Crystal	Case	Method	Calculated VBM–CBM gap [eV]	expt.
B1 AgCl	at 2 GPa	PBE+D3(BJ)	1.13	AgCl (Fm-3m) at ambient pressure: band gap = 3.2 eV (indirect)
α-GeTe	biaxially strained by +0.75% in the (0001) plane	rSCAN	0.63	unstrained GeTe (distorted rock salt, R3m): band gap = 0.6 eV